Simulation summary

Calculations on rhombohedral TiNbC₂ [R3̄m, no. 166] with GGA-PBEsol yield a bulk resistivity × MFP, basal plane of 9.991 10⁻¹⁶ Ω m² and a ρλ figure of merit for c-axis transport of 9.554 10⁻¹⁶ Ω m². Calculations on cubic NbW [Fd3̄m, no. 227] with LDA yield an atomic volume of 16.2 Å^3/atom. Calculations on tetragonal nitinol [P4/nmm, no. 129] with HISS (remark: without LO-TO splitting) yield an ω_max(Γ) of 265 1/cm. Calculations on cubic ordered Mg₀.₇₅Cd₁.₂₅C [P4̄3m, no. 215] with r²SCAN yield a density ρ of 6.230 g/cm^3, an average nearest-neighbor distance of 2.426 Å, a unit-cell parameter a of 5.668 Å, an average nearest-neighbor distance around Mg (CN = 4) of 2.427 Å and an average nearest-neighbor distance around Cd (CN = 4) of 2.472 Å. Calculations on B1 cadmium oxide with rVV10 yield a formation enthalpy of -1.19 eV per atom. When CdO (Fm-3m) is measured, the formation enthalpy is -258.2 kJ/mol (fcc, 298 K). With LDA, we obtain for In [I4/mmm] (+2% uniaxial strain along [001]) a bulk resistivity × MFP, basal plane of 7.678 10⁻¹⁶ Ω m² and a ρλ figure of merit for c-axis transport of 7.456 10⁻¹⁶ Ω m². With GGA-PBEsol, we obtain for orthorhombic LaZnGa [Imm2, no. 44] an electron-phonon resistivity at 300 K of 73.8 μΩ-cm. With PET-OMat-S (machine-learned potential), we obtain for orthorhombic Fe₉Zn₂Cd [Cmmm, no. 65] (remark: doubtful: the cell and its end members may not have kept one structure) an energy of mixing ΔE_mix (reference states: Fe₃Zn and Fe₃Cd, both in space group P4/mmm) of 33.19 meV atom⁻¹. With LDA, we obtain for monoclinic ordered PbSe₀.₇₅S₀.₂₅ [Cm, no. 8] (remark: doubtful: it includes the strain energy of another functional's geometry) a formation enthalpy of -0.31 eV per atom. With GGA-PBEsol, we obtain for tetragonal TiSnO₄ [I4̄m2, no. 119] (ε_biax = +3% in the (001) plane) (remark: without LO-TO splitting) an ω_max(Γ) of 689 1/cm. Calculations on cubic OsIr₇ [Fm3̄m, no. 225] with r²SCAN yield an atomic volume of 14.2 Å^3/atom. With SevenNet-0 (machine-learned potential), we obtain for rhombohedral Y₂AsTe [R3m, no. 160] a minimum optical phonon frequency ω_min at the Γ point (imaginary modes negative) of 92.28 1/cm. Calculations on trigonal BeZn₃S₄ [P3m1, no. 156] with r2SCANh yield a computed bandgap of 3.89 eV. Calculations on orthorhombic CaCu₂ [Imma, no. 74] with GGA-PBEsol yield a minimum optical phonon frequency ω_min at the Γ point (imaginary modes negative) of 100.9 1/cm, an electron-phonon coupling constant λ of 0.186 and an electron mean free path λ (300 K) of 16.95 nm. Calculations on isoferroplatinum (FePt₃) (ε_biax = +0.8% in the (001) plane) with GGA-PBEsol (remark: not the ground state) yield a DOS near E_F (about ±0.2 eV) of 1.171 states/eV per atom, a ⟨v_F⟩ of 3.064 10⁵ m/s, a spin polarization around the Fermi energy of -41.48 %, a largest single-site spin moment (m_max) of 3.278 Bohr magnetons, a strain energy per atom of 1.822 meV atom⁻¹ and a mean in-plane stress σ_∥ (positive = tensile) of 2.495 GPa. Measurements on unstrained FePt3 (Pm-3m) find an ordered moment of 3.3 μB (for Fe, neutron diffraction). Calculations on monoclinic ordered MoSi₀.₅Ge₀.₅ [P2/m, no. 10] with GGA-PBEsol yield a minimum optical phonon frequency ω_min at the Γ point (imaginary modes negative) of -134.2 1/cm. Calculations on orthorhombic ScAlTa₂O₈ [Imm2, no. 44] with PET-OMat-S (machine-learned potential) yield a minimum optical phonon frequency ω_min at the Γ point (imaginary modes negative) of 68.69 1/cm, an average lattice thermal conductivity at 300 K of 6.430 W/m·K and a directionally averaged lattice thermal conductivity at 300 K without isotope scattering of 6.432 W/m·K. Calculations on tetragonal PtCu₂Ga [P4/mmm, no. 123] with GGA-PBEsol yield a B_0 of 185 GPa. Calculations on tetragonal TiRu₂RhAl₂ [P4mm, no. 99] with PET-OMat-S (machine-learned potential) yield a formation enthalpy of -0.82 eV per atom. With r²SCAN, we obtain for rhombohedral FeAlH₆ [R3̄, no. 148] a modulus of rigidity (Hill average) of 41.83 GPa, a polycrystalline Young's modulus (Hill) of 94.61 GPa, a C11 of 93.16 GPa, a C12 of 2.44 GPa, a C13 of 19.90 GPa and a C33 of 121.8 GPa. With HSE, we obtain for triclinic Cd₂Zn₄SeS₅ [P1, no. 1] (under uniaxial strain of +1% in the [001] direction) a computed direct gap E_g,dir of 2.612 eV. With rev-vdW-DF2, we obtain for orthorhombic ordered PbGe₀.₂₅Sn₀.₇₅ [Amm2, no. 38] a DOS near E_F (about ±0.2 eV) of 0.215 states/eV per atom. With r²SCAN, we obtain for orthorhombic ordered YAs₀.₇₅Sb₀.₂₅ [Cmmm, no. 65] a DOS near E_F (about ±0.2 eV) of 0.086 states/eV per atom. Calculations on orthorhombic CrMo₂Si [Ama2, no. 40] with HSE yield a DOS near E_F (about ±0.4 eV) of 0.421 states/eV per atom, a highest zone-center phonon frequency of the computed cell of 395.1 1/cm and an energy of mixing ΔE_mix (reference states: Mo₃Si and Cr₃Si, both in space group Pm3̄n) of 55.76 meV atom⁻¹.